Calculated properties

pyroxene-type BiGaO₃ was studied in TASK, where its calculated Eg (direct) equals 3.444 eV.

Ga₂AlN₃ (P3m1) (-1.5% [0001] uniaxial strain) was studied in PBEsol, where its strain-induced change in total energy equals 2.998 meV/atom and its uniaxial stress (+ tensile, − compressive) equals -5.711 GPa.

Within LAK, Ta₂Nb₂GeSi (P4mm) is found to have a ΔEf of -0.38 eV per atom.

Within HSE06, Mg₂STe (P3m1) is found to have a calculated bandgap energy of 2.39 eV.

Within PET-OMat-S+D3(BJ) (machine-learned potential), sulfur (P3₂21) (+0.75% [0001] uniaxial strain) is found to have an average volume per atom of 23.5 Å3/atom. Measurements on unstrained S (Fddd) find a volume of 25.52 Å³/atom (diffraction).

NbTiN (P31m) (on the lattice of NbVN) was studied in PBEsol, where its electrical resistivity at 300 K equals 49.7 micro-ohm cm.

Within SevenNet-0 (machine-learned potential), Ta₅Cr (P-3m1) (remark: without LO-TO splitting) is found to have a highest optical phonon frequency at Γ of 139 cm^-1.

Na₂MgPbSe₄ (I-4) (P = 1 GPa) was studied in BEEF-vdW, where its lowest Γ-point phonon frequency excluding acoustic modes (imaginary reported as negative) equals 53.83 cm^-1.